Simulation summary

formula & symmetry & case & functional & remark & result & expt. \\
\hline
Mo₂GaC MAX phase & - & substitutional indium impurity at the molybdenum site, 1 in 16 & HSE06 & doubtful: it includes the strain energy of another functional's geometry & substitution energy 2.6 eV & - \\
W₂RuCuAl₄ & Pmm2 & substitutional zinc impurity at the aluminum site (next to 6 Al, 2 Cu and 4 W), 1 in 16 & HSE06 & doubtful: the cells may differ in a second way, such as a distortion that only some of them made, so their differences needn't come from the stated change & density of states within about 0.4 eV of the Fermi level 0.342 states/eV per atom & - \\
VZn₇ & Fm3̄m & substitutional gallium impurity at the zinc site (next to 12 Zn), 1 in 28 & PBEsol+DMFT & - & largest lasting moment of a d shell in the paramagnet 1.621 μB; largest instantaneous moment of a d shell 2.553 μB & - \\
tetragonal silver indium selenide & - & (1 1 0)-oriented surface, 6.4 Å film & LDA & - & ionization potential 5.9 eV & - \\
TiAuAl & I4mm & Pb substituting for Al, 1 in 9 & PBEsol & - & substitution energy 1.7 eV & - \\
NbRhAl2 & P4/mmm & - & PET-OMAD-S (machine-learned potential) & - & shear modulus (Hill average) 80.33 GPa; Young's modulus (Hill average) 207.0 GPa; elastic constant C11 273.4 GPa; elastic constant C12 98.85 GPa; elastic constant C13 129.6 GPa; elastic constant C33 208.9 GPa & - \\
PtPd₂Al & Fmmm & - & r2SCAN & - & density of states within about 0.4 eV of the Fermi level 0.542 states/eV per atom & - \\
Nb₄VMn₅ & P4/mmm & (1 1 0)-oriented surface, 4.2 Å film & r2SCAN & doubtful & density of states within about 0.2 eV of the Fermi level 0.840 states/eV per atom; spin polarisation near the Fermi level -22.70 %; largest spin moment on one atom 3.191 μB & - \\
Sr₆MgAg & - & (100) film, about 9 Å thick ({110} on the underlying tetragonal axes), with In for the outermost Mg & PBEsol & - & mean distance to the nearest neighbour 3.543 Å; height between the outermost atoms 5.878 Å; distance from a replaced site to the nearest atom of the rest of the film 3.402 Å & - \\
Cd3HgS2Se2 & R3m & (11-20) surface, 10.5 Å film & LDA & - & electron affinity 4.8 eV & - \\
CdGa₅Al₅O₁₆ & Cm & substitutional zinc impurity at the gallium site (site 3 of 4), 1 in 5 & HSE06 & - & calculated widest gap near the Fermi level 3.633 eV; calculated gap between filled and empty levels 0.042 eV; net spin moment of the cell 1 μB; largest spin moment on one atom 0.324 μB & - \\
BaGa₃Si & I4mm & neutral silicon-on-gallium antisite defect (4-fold site), 45-atom cell, from the pure elements & PBEsol & - & formation energy 0.5 eV & - \\
Li₂HfTiRh₂Pb₂ & P4̄m2 & - & ωB97X & doubtful: it includes the strain energy of another functional's geometry & energy of mixing from LiHfRhPb and LiTiRhPb in the F-43m structure 4.212 meV/atom & - \\
AgNCO & Cmcm & substitutional germanium impurity at the oxygen site, 1 in 8 & LDA & - & calculated widest gap near the Fermi level 0.577 eV; calculated gap between filled and empty levels 0.577 eV & undoped AgNCO (Cmcm): optical gap = 4.0 eV (optical) \\
Ag₄Sn & I4/m & - & HISS & - & density of states within about 0.4 eV of the Fermi level 0.223 states/eV per atom & - \\
TaNbMoAl₉ & Fmm2 & neutral aluminum vacancy (next to 8 Al, 2 Mo and 2 Ta), 36-atom cell & r²SCAN+SOC & - & density of states within about 0.4 eV of the Fermi level 0.178 states/eV per atom & - \\
ordered Sn₀.₂Ge₀.₈ & I4₁/a & substitutional gallium impurity at the tin site, 1 in 6 & r²SCAN+SOC & - & density of states within about 0.4 eV of the Fermi level 0.137 states/eV per atom & - \\
LiBa₂ReN₄ & P2₁/m & - & HSE06 & - & lattice constant a 6.524 Å; lattice constant b 5.985 Å; lattice constant c 7.511 Å & a = 6.51, b = 5.989, c = 7.374 Å (single crystal, single-crystal X-ray diffraction, on the paper's own axes) \\
Nb₂Mo₃ & R3̄m & (101̄1)-oriented surface, 11.2 Å film & r2SCAN & - & mean distance to the nearest neighbour 2.680 Å; distance between the film's outermost nuclei 10.28 Å; shortest distance between two atoms 2.644 Å & - \\
copper molybdate-III & P1̄ & substitutional carbon impurity at the oxygen site (next to 2 Cu and 1 Mo), 1 in 16 & PBEsol & not the ground state & density of states within about 0.4 eV of the Fermi level 0.283 states/eV per atom; spin polarisation near the Fermi level -7.14 %; net spin moment of the cell 1.923 μB; largest spin moment on one atom 0.469 μB & - \\
K₂Cu₂GeS₄ & P2/c & substitutional calcium impurity at the potassium site (site 2 of 2), 1 in 8 & MACE-MPA-0 (machine-learned potential) & - & substitution energy -0.5 eV & - \\
NiAsO₄ & I4₁md & (1 1 0)-oriented surface, 13.2 Å film & GAM & - & largest spin moment on one atom 0.834 μB & - \\
FePd₃Cu & Cmcm & (1 1 0)-oriented surface, 7.6 Å film & MS-B86bl & - & density of states within about 0.2 eV of the Fermi level 0.584 states/eV per atom; largest spin moment on one atom 3.451 μB & - \\
Co₃Ag₂Cu₃ & Cm & neutral cobalt vacancy (next to 2 Ag, 4 Co and 6 Cu), 24-atom cell & HSE06 & doubtful: the cells may be in different spin or electronic states, so their differences needn't come from the stated change & spin polarisation near the Fermi level -19.67 %; net spin moment of the cell 15.53 μB; largest spin moment on one atom 2.062 μB & - \\